Fe5In (P4/mmm, No. 123) / PET-OMat-S (machine-learned potential) / formation energy from the elements: 0.12 eV per atom
Li4BaAs2 (R-3m, No. 166) / r²SCAN+rVV10 (remark: doubtful: it includes the strain energy of another functional's geometry) / formation energy from the elements: -1.01 eV per atom
CoNi3Ge2 (P4mm) / DFT-PBEsol / formation energy from the elements: -0.27 eV per atom
MnNi2Al4 (R-3m, No. 166) / DFT-r2SCAN (remark: doubtful) / formation energy from the elements: -0.53 eV per atom
defect chalcopyrite mercury indium selenide / DFT-r2SCAN / formation energy from the elements: -0.59 eV per atom
Ta2Ti2WRu3 (P4mm, No. 99) / RPA@r²SCAN / formation energy from the elements: -0.46 eV per atom
L12-ordered Cu3Ag / SevenNet-0 (machine-learned potential) / formation energy from the elements: 0.09 eV per atom
Sr3CoC3P2N (Pm, No. 6) / AM05 (remark: doubtful: it includes the strain energy of another functional's geometry) / formation energy from the elements: -0.30 eV per atom
PtSbSe (P213) / DFT (LDA) / formation energy from the elements: -0.39 eV per atom
MgCd3Zn2S6 (Cm) / DFT-HSE06 / formation energy from the elements: -0.93 eV per atom
delafossite CuMnO2 (R-3m, No. 166) / MS0 (remark: doubtful: it includes the strain energy of another functional's geometry) / formation energy from the elements: -1.41 eV per atom
ZrTiO4 (Pmmm) / DFT-PBEsol / formation energy from the elements: -3.26 eV per atom; vs expt.: ZrTiO4 (alloy, Pbcn): formation enthalpy = -2024 kJ/mol, or -3.497 eV/atom (298 K, oxide-melt solution calorimetry)